crystal & space group & system & functional & remark & result & measured \\
\hline
α-Ta5Si3 & I4/mcm, #140 & Si-site Pb (9-fold site), 16.7% Pb-doped & DFT (r2SCAN) & - & lattice constant a 6.646 Å; lattice constant c 12.02 Å; mean distance from the doped site to its 9 nearest neighbours 2.754 Å; change in volume per atom 5.080 % & - \\
tetragonal MoO3 (molybdenum oxide) & P4/nmm, #129 & - & DFT (r2SCAN) & - & bulk modulus 114 GPa & - \\
LiNbO3-type LiTaO3 & - & Li-site Rh, on 1 of 8 sublattice sites & optB88-vdW & - & net spin moment of the cell 2.001 μB; largest spin moment on one atom 1.508 μB & - \\
(101) tetragonal Ta-Sn compound Ta2Sn surface & I4/mmm, #139 & thickness t = 9.8 Å & DFT-PBEsol & - & work function 3.5 eV & - \\
As2 Cs2 Ga2 O1 & - & (110)-cut slab, approximately 8 Å thick, indexed in the ordered unit cell, with Rb on the outermost Cs sites & hybrid DFT (HSE06) & - & electron affinity 1.7 eV & - \\
NiAgCu2Al6 & Cm & - & hybrid DFT (HSE06) & - & density of states within about 0.4 eV of the Fermi level 0.204 states/eV per atom & - \\
tetragonal Ni-Fe compound Ni3Fe & P4/nmm, #129 & - & PET-OMat-S (machine-learned potential) & - & volume 11 Å³/atom & Ni3Fe (Pm-3m): volume = 11.14 Å³/atom (diffraction) \\
FeCo8Ni & Pm & Zn substituting for Fe, 1 in 4 & DFT (r2SCAN) & - & substitution energy -0.1 eV & - \\
triclinic As7 B2 Ga2 In4 N1 & P1, #1 & dopants close together & r²SCAN+D3(BJ) & doubtful: the reference from which the result counts may be unsound & interaction energy of the pair (negative for attraction) -0.074 eV & - \\
(100) Rh2O3(II)-type Fe2O3 surface & - & thickness t = 13.8 Å & rigid-ion Morse (force field) & - & surface energy 3.5 J/m2 & Fe2O3 (R-3c): mean surface energy = 1.35 J/m² (300 K) \\
(100) tetragonal Nb-Pd compound NbPd8 surface & I4/mmm, #139 & thickness t = 12.4 Å & hybrid DFT (HSE06) & - & work function 4.7 eV & - \\
trigonal Nb-W-Mo compound Nb4W2Mo3 & P-3m1, #164 & Nb-site Sc (14-fold site), on 1 of 16 sublattice sites & BLYP & doubtful: the average over energy may be far from the value at the Fermi level itself, and can even change the other way & density of states within about 0.4 eV of the Fermi level 0.657 states/eV per atom & - \\